{"formula": "Cd2OTe", "sg": "I-42d", "case": "-1.5% biaxial strain in the (001) plane", "xc": "hybrid DFT (HSE06)", "calculated smallest direct gap [eV]": 0.653, "energy relative to the unstrained cell [meV/atom]": 1.453, "mean in-plane stress, positive in tension [GPa]": -0.663}
{"formula": "Ti4PdInC2", "sg": "P-6m2", "xc": "DFT (LDA)", "density of states within about 0.2 eV of the Fermi level [states/eV per atom]": 0.675}
{"formula": "Zr2NiZn", "sg": "P4/mmm", "xc": "AM05", "calculated band gap [eV]": 0.00}
{"formula": "ordered Cd0.2Mg0.8O", "sg": "I-4m2", "case": "+6.75% shear strain between [001] and [100]", "xc": "DFT (PBEsol)", "static dielectric constant": 7.1}
{"formula": "NiAs-type magnesium telluride", "sg": "P63/mmc", "case": "+1.5% biaxial strain in the (0001) plane", "xc": "TPSSh", "calculated band gap [eV]": 1.47, "observed": "unstrained MgTe (F-43m): band gap 3.5 eV (quoted in the Experimental column of Table 1)"}
{"formula": "CdHg2In3Sb3Se3", "sg": "Cm", "xc": "B3PW91", "calculated band gap [eV]": 0.46}
{"formula": "LiNbO2", "sg": "P63/mmc", "xc": "DFT (r2SCAN)", "lattice constant a [Å]": 2.903, "lattice constant c [Å]": 10.44, "density [g/cm³]": 5.748, "mean distance to the nearest neighbour [Å]": 2.118, "shortest distance from Li to its first shell of neighbours [Å]": 2.112, "longest distance from Li to its first shell of neighbours [Å]": 2.112, "observed": "a = 2.9, c = 10.46 Å (experimental value quoted from earlier work)"}
{"formula": "B19 TiPt", "sg": "Pmma", "xc": "hybrid DFT (HSE06)", "remark": "without LO-TO splitting", "highest zone-center phonon [cm-1]": 260}
{"formula": "BiGaS3", "sg": "P21/m", "xc": "DFT (PBEsol)", "transverse speed of sound in a polycrystal [km/s]": 1.322, "elastic Debye temperature [K]": 150.0}
{"formula": "InGa3Se4Te2", "sg": "Cm", "xc": "hybrid DFT (HSE06)", "formation energy [eV/atom]": -0.57}
{"formula": "In4NPAs2", "sg": "R3m", "case": "-2% uniaxial strain along [1-100]", "xc": "DFT (PBEsol)", "volume [Å³/atom]": 23.9}
{"formula": "GaTaO4 (gallium tantalate)", "sg": "F-43m", "xc": "r2SCAN+D3(BJ)-ATM", "formation energy [eV/atom]": -2.51}
{"formula": "BaMgN12", "sg": "F222", "xc": "MACE-MPA-0+D3(BJ) (machine-learned potential)", "volume [Å³/atom]": 14.5}
{"formula": "Ca4PbTe5", "sg": "I4/mmm", "case": "+5.4% shear strain between [100] and [001]", "xc": "hybrid DFT (HSE06)", "remark": "without LO-TO splitting", "highest zone-center phonon [cm-1]": 186}
{"formula": "LuHBrI", "sg": "P63mc", "xc": "vdW-DF", "remark": "without LO-TO splitting", "highest zone-center phonon [cm-1]": 929}
{"formula": "Ni3Zn", "sg": "Pm-3m", "case": "on the lattice of Ni3Al", "xc": "PBEsol+SOC", "magnetic moment [μB/atom]": 0.31}
{"formula": "La2GaSi", "sg": "Pmc21", "xc": "DFT (r2SCAN)", "electron-phonon coupling constant λ": 0.524, "electrons' mean free path at 300 K [nm]": 2.281}
{"formula": "cubic perovskite strontium ferrate(IV)", "case": "-1.5% biaxial strain in the (110) plane", "xc": "DFT (r2SCAN)", "density of states within about 0.2 eV of the Fermi level [states/eV per atom]": 0.177, "spin polarisation near the Fermi level [%]": 0.43, "largest spin moment on one atom [μB]": 3.193, "energy relative to the unstrained cell [meV/atom]": 5.435, "mean in-plane stress, positive in tension [GPa]": -5.306, "observed": "unstrained SrFeO3 (perovskite, Pm-3m): ordered moment 2.7 μB (for Fe, 77 K, helical spin structure)"}
{"formula": "MgScZn", "sg": "P-62m", "xc": "DFT (r2SCAN)", "formation energy [eV/atom]": -0.25}
{"formula": "ScAlO3 (scandium aluminate)", "sg": "R32", "xc": "DFT (r2SCAN)", "lowest optical phonon at the zone centre (negative if imaginary) [cm⁻¹]": 212.2, "mean lattice thermal conductivity at 300 K [W/(m K)]": 10.75, "lattice thermal conductivity across the c axis at 300 K [W/(m K)]": 11.25, "lattice thermal conductivity along the c axis at 300 K [W/(m K)]": 9.754, "mean lattice thermal conductivity at 300 K with a single isotope of each element [W/(m K)]": 10.76}
{"formula": "Ag5Cu4", "sg": "I4/mmm", "xc": "DFT (PBEsol)", "formation energy [eV/atom]": 0.10}
{"formula": "KNaAg2C4N4", "sg": "P2/m", "xc": "DFT (LDA)", "remark": "doubtful: it includes the strain energy of another functional's geometry", "formation energy [eV/atom]": 0.08}
{"formula": "ordered Zn0.5Cd0.5Br2", "sg": "P2221", "xc": "DFT (PBEsol)", "volume [Å³/atom]": 31.9}
{"formula": "TiTaGe2", "sg": "Pmmm", "xc": "PET-OMat-S (machine-learned potential)", "lowest optical phonon at the zone centre (negative if imaginary) [cm⁻¹]": -37.72}